First-principles data

- hcp lutecium: MACE-MPA-0 (machine-learned potential) (remark: without LO-TO splitting) highest zone-center phonon 71 cm-1
- chalcopyrite copper indium disulfide [No. 122], uniaxial [110] strain of +1.5%: WC (remark: doubtful: the gap is so narrow that the bands may be crossed or inverted) computed smallest direct gap 0.119 eV [measured: unstrained CuInS2 (chalcopyrite, I-42d): band gap = 1.53 eV (single crystal, 300 K, spectroscopic ellipsometry)]